1. monoclinic BaLaSbO$_{5}$ (P2$_{1}$/c, No. 14), without spin polarization: r²SCAN volumetric mass density 6.75 g/cm³, crystal binding energy relative to isolated atoms 5.51 eV/atom
2. monoclinic antimony(III) oxide (C2/c, No. 15): r2SCAN+U+rVV10 volumetric mass density 4.92 g/cm³ [experimental value: Sb2O3 (valentinite, Pccn): density 5.76 g/cm³ (printed as specific gravity)]
3. LaSc(BH4)6 (P-31c): r2SCANh (remark: the crystal is unstable) reaction energy for H$_{2}$ evolution 0.16 eV per molecule
4. rhombohedral scandia (R$\bar{3}$c, No. 167): HSE cell volume per atom 11.6 Å³ per atom [experimental value: Sc2O3 (Ia-3): volume 11.96 Å³/atom (diffraction)]
5. Zr2SiN4 (P21/c): r²SCAN cell volume per atom 11.1 Å³ per atom
6. rhombohedral W$_{2}$MoN$_{6}$ (R32, No. 155): r²SCAN cell volume per atom 9.5 Å³ per atom
7. NaLi2Ti3H3F18 (P1): r²SCAN total magnetic moment per atom 0.00 μB per atom
8. monoclinic TaNb$_{2}$Te$_{5}$ (C2/m, No. 12): r2SCAN+rVV10 E$_{form}$ -0.48 eV/atom
9. monoclinic Mn$_{2}$CrS$_{3}$ (C2/c, No. 15): a study of an altermagnet's splitting in HSE06 (with r2SCAN's k-mesh correction) (remark: from a coarse k-mesh) average altermagnetic spin splitting (HSE06) 0.241 eV
10. hexagonal MnSc$_{2}$In$_{2}$Al$_{3}$O$_{12}$ (P$\bar{6}$m2, No. 187), compare: mixture: BEEF-vdW against the same mixture relaxed again ΔE vs. competing-phase mixture (BEEF-vdW) 29 meV/atom
11. tetragonal CaFeScO$_{4}$ (P4/nmm, No. 129): r2SCAN+U largest atomic magnetic moment 3.65 μ_B, saturation magnetic polarisation J$_{s}$ 0.00 T, energy by which FM order is favored over the best competing order -105 meV per magnetic atom
12. monoclinic nitrogen dioxide (P2$_{1}$, No. 4): rev-vdW-DF2 total magnetic moment per atom 0.00 μB per atom
13. tetragonal Mn$_{4}$Zn$_{5}$Ga (P4/m, No. 83): r²SCAN largest atomic magnetic moment 3.67 μ_B, saturation magnetic polarisation J$_{s}$ 0.00 T, absolute DOS spin polarization at E$_{F}$ 0.00 %, energy by which FM order is favored over the best competing order -5.1 meV per magnetic atom
14. triclinic Te$_{4}$SO$_{4}$ (P1, No. 1), without spin polarization: r2SCAN+rVV10 cell volume per atom 20.1 Å³ per atom
15. Bi2MnTe4 (R-3m): r2SCAN+rVV10 energy gain ΔE of the lowest spin order identified, collinear or noncollinear, vs. the candidate's own order 0.0 meV per magnetic atom, frozen-geometry noncollinear (NCL) energy gain 0.0 meV per magnetic atom, energy lowering from the most stable collinear to a non-collinear spin structure 0.0 meV per magnetic atom, E(lowest coplanar or collinear) − E(noncoplanar) 0.0 meV per magnetic atom, stabilisation of the most favourable collinear or non-collinear magnetic structure with respect to FM 2 meV per magnetic atom, magnetisation μ₀M with spins free to rotate 0.00 T
16. monoclinic MgRu$_{5}$ (C2/m, No. 12), without spin polarization: r²SCAN E$_{form}$ 0.03 eV/atom